First-principles data

Calculations on the perovskite polymorph of CaZrO3 (P21/c phase, (111) film, biaxial strain of -2%, a ≤ b ≤ c in pseudocubic notation) with PBEsol (remark: not checked against measurements) yield a lattice parameter along the a axis of 3.935 Å, a lattice constant b of 3.984 Å, a lattice parameter c of 3.984 Å, a formula-unit volume of 62.39 Å³, an average cation–anion–cation bond angle between linked octahedra of 144.3 ° and a maximum deviation of the cell angles from 90° of 2.1 °.
Calculations on wurtzite Zn0.67Mg0.33O with La on 8.33% of the cation sites and compensating vacancies on 4.17% of the cation sites (stress-free, one quasi-random Zn26Mg16La4O48 cell) with r2SCAN (remark: not checked against measurements) yield a cell parameter a of 3.285 Å and a lattice constant c of 5.234 Å.
With PBEsol, we obtain for polar orthorhombic (Pca21) ZrO2 with Gd on 6.25% of the cation sites and compensating vacancies on 1.56% of the O sites ((111) film at -2% biaxial strain, one quasi-random Zr30Gd2O63 cell) (remark: not checked against measurements; the polar phase is strongly distorted) a cell parameter a of 5.177 Å, a b of 5.076 Å and a lattice constant c of 5.122 Å.
With PBEsol, we obtain for Ca-Ti co-doped wurtzite GaN with 8.33% Ca and 8.33% Ti on the cation sites ((0001) film, equibiaxial strain +2%, one SQS realization, cell contents Ga40Ca4Ti4N48) (remark: not checked against measurements) a cell parameter a of 3.307 Å and a lattice constant c of 5.136 Å.
With LDA, we obtain for rutile TiO2 with 2 Er for Ti and 1 O vacancy in 12 formula units (lowest arrangement found, stress-free, space group P1, the ideal rutile cell's axes a ≤ b) (remark: not checked against measurements; the rutile cell can't hold a distortion that may lower it) a lattice parameter along the a axis of 4.603 Å, a lattice constant b of 4.619 Å, a lattice parameter c of 3.046 Å, a formula-unit volume of 32.31 Å³ and a maximum deviation of the cell angles from 90° of 3.7 °.
Calculations on Sr-Zr co-doped wurtzite AlN with 25% Sr and 25% Zr on the cation sites (zero pressure, one Al24Sr12Zr12N48 SQS) with PBEsol (remark: not checked against measurements) yield a cell parameter a of 3.467 Å and a lattice constant c of 5.237 Å.
With LDA, we obtain for Ca-doped layered hexagonal ZnO (50% of cation sites, layers held flat) (zero pressure, one Zn24Ca24O48 SQS) (remark: not checked against measurements) a cell parameter a of 3.627 Å and a lattice constant c of 4.584 Å.
With r2SCAN, we obtain for Pd5AgP (space group P4/mmm) a unit-cell edge length a of 3.9302 Å and a lattice parameter c of 6.9246 Å.
With r2SCAN, we obtain for rock salt GaN with Zn on 8.33% of the cation sites and Nb on 4.17% of the cation sites (stress-free, one quasi-random Ga42Zn4Nb2N48 cell) (remark: not checked against measurements) a cell parameter a of 4.246 Å.
Calculations on zincblende GaN with 12.5% Sc cation substitution (zero pressure, one Ga42Sc6N48 SQS) with LDA yield a cell parameter a of 4.500 Å.
Calculations on Mg-Zr co-doped wurtzite Al0.75Sc0.25N with 8.33% Mg and 8.33% Zr on the cation sites (zero pressure, one Al28Sc12Zr4Mg4N48 SQS) with LDA (remark: not checked against measurements) yield a cell parameter a of 3.289 Å and a lattice constant c of 4.900 Å.
With PBEsol, we obtain for Ca2MgPd2 (space group Immm) a unit-cell edge length a of 4.3084 Å, a lattice constant b of 5.8289 Å and a lattice parameter c of 8.7774 Å.
Calculations on boron-doped wurtzite GaN (4.17% of cation sites) ((0001) film, equibiaxial strain +2%, one SQS realization, cell contents Ga46B2N48) with LDA (remark: not checked against measurements) yield a cell parameter a of 3.189 Å and a lattice constant c of 5.051 Å.
Calculations on boron-doped wurtzite Al0.75Sc0.25N (8.33% of cation sites) (zero pressure, one Al32Sc12B4N48 SQS) with r2SCAN (remark: not checked against measurements) yield a cell parameter a of 3.210 Å and a lattice constant c of 4.969 Å.
With r2SCAN, we obtain for zincblende AlN with 25% Gd cation substitution (zero pressure, one Al36Gd12N48 SQS) (remark: not checked against measurements) a cell parameter a of 4.604 Å.
With LDA, we obtain for TiO2 in the rutile structure with Ti partially replaced by In and W (2 and 1, respectively, in 8 formula units) (lowest-energy ordering found, stress-free Imm2 structure, ideal rutile setting with a ≤ b) (remark: not checked against measurements) a lattice parameter along the a axis of 4.670 Å, a lattice constant b of 4.670 Å, a lattice parameter c of 3.015 Å, a formula-unit volume of 32.86 Å³ and a maximum deviation of the cell angles from 90° of 1.8 °.
In experiments on PdIn (Pm-3m), a = 3.25 Å (B2). Calculations on B2 PdIn with RPBE yield a unit-cell edge length a of 3.340 Å.
With r2SCAN, we obtain for scandium-doped wurtzite AlN (37.5% of cation sites) (zero pressure, one Al30Sc18N48 SQS) a cell parameter a of 3.282 Å and a lattice constant c of 5.024 Å.
Calculations on vacancy-compensated Y-doped Pca2₁ Hf0.5Zr0.5O2, Y on 12.5% of cation sites and vacancies on 3.12% of O sites ((001) film, equibiaxial strain -2%, one SQS realization, cell contents Hf14Zr14Y4O62) with PBEsol (remark: not checked against measurements) yield a cell parameter a of 5.141 Å, a b of 4.971 Å and a lattice constant c of 5.190 Å.
With PBEsol, we obtain for Ga-Lu co-doped wurtzite AlN with 4.17% Ga and 4.17% Lu on the cation sites (zero pressure, one Al44Ga2Lu2N48 SQS) (remark: not checked against measurements) a cell parameter a of 3.141 Å and a lattice constant c of 5.014 Å.
With LDA, we obtain for wurtzite ZnO with Cd on 16.7% of the cation sites (stress-free, one quasi-random Zn40Cd8O48 cell) (remark: not checked against measurements) a cell parameter a of 3.247 Å and a lattice constant c of 5.227 Å.
With r2SCAN+rVV10, we obtain for Pca2₁ Hf0.5Zr0.5O2 with 12.5% Te on the cation sites (zero pressure, one Hf14Zr14Te4O64 SQS) (remark: not checked against measurements) a cell parameter a of 5.307 Å, a b of 5.069 Å and a lattice constant c of 5.077 Å.
With PBEsol, we obtain for polar orthorhombic (Pca21) HfO2 with Sc on 6.25% of the cation sites and compensating vacancies on 1.56% of the O sites ((001) film at 0% biaxial strain, one quasi-random Hf30Sc2O63 cell) (remark: not checked against measurements) a cell parameter a of 5.221 Å, a b of 5.017 Å and a lattice constant c of 5.053 Å.
When Hf (P63/mmc) is measured, a = 3.2, c = 5.08 Å (hcp, 298 K). With PBEsol, we obtain for hcp Hf (space group P63/mmc) a unit-cell edge length a of 3.159 Å and a lattice parameter c of 5.000 Å.
With r2SCAN+rVV10, we obtain for the 180° DW on (10-10) in wurtzite-type Ga0.917B0.083N (zigzag inversion domain boundary (IDB*), single random configuration of 216 sites) an a_single-domain of 3.124 Å and a c-axis lattice parameter (single domain) of 5.096 Å.
Calculations on wurtzite AlN with zirconium substituted on 6.25% of cation sites and a compensating cation-vacancy concentration of 2.08% of cation sites ((0001) film, equibiaxial strain -3%, one SQS realization, cell contents Al44Zr3N48) with PBEsol (remark: not checked against measurements) yield a cell parameter a of 3.063 Å and a lattice constant c of 5.072 Å.
With r2SCAN+rVV10, we obtain for rock-salt AlN co-doped with 25 at.% Mg and 12.5 at.% Ta (cation basis) (zero pressure, one Al30Mg12Ta6N48 SQS) (remark: not checked against measurements) a cell parameter a of 4.169 Å.
With r2SCAN, we obtain for Hf2PdH2 (space group I4/mmm) a unit-cell edge length a of 3.219 Å and a lattice parameter c of 12.053 Å.
Calculations on anatase-type TiO2 doped with 1 Ti-site Sc and 1 O-site F per 16 formula units (minimum-energy arrangement among those tried, cell and ions relaxed to zero stress, Pmm2, a ≤ b along the undistorted anatase axes) with PBEsol (remark: not checked against measurements) yield a lattice parameter along the a axis of 3.784 Å, a lattice constant b of 3.784 Å, a lattice parameter c of 9.618 Å and a formula-unit volume of 34.43 Å³.
Calculations on the polar Pca2₁ phase of HfO2 with 6.25 cat.% V and N on 3.12% of anion sites (zero pressure, one Hf30V2O62N2 SQS) with PBEsol (remark: not checked against measurements) yield a cell parameter a of 5.237 Å, a b of 5.000 Å and a lattice constant c of 5.032 Å.
In experiments on Os2Al3 (I4/mmm), a = 3.106, c = 14.184 Å. Calculations on Os2Al3 (space group I4/mmm) with r2SCAN yield a unit-cell edge length a of 3.1058 Å and a lattice parameter c of 14.1723 Å.
With PBEsol, we obtain for magnesium-doped wurtzite ZnO (8.33% of cation sites) (zero pressure, one Zn44Mg4O48 SQS) (remark: not checked against measurements) a cell parameter a of 3.232 Å and a lattice constant c of 5.207 Å.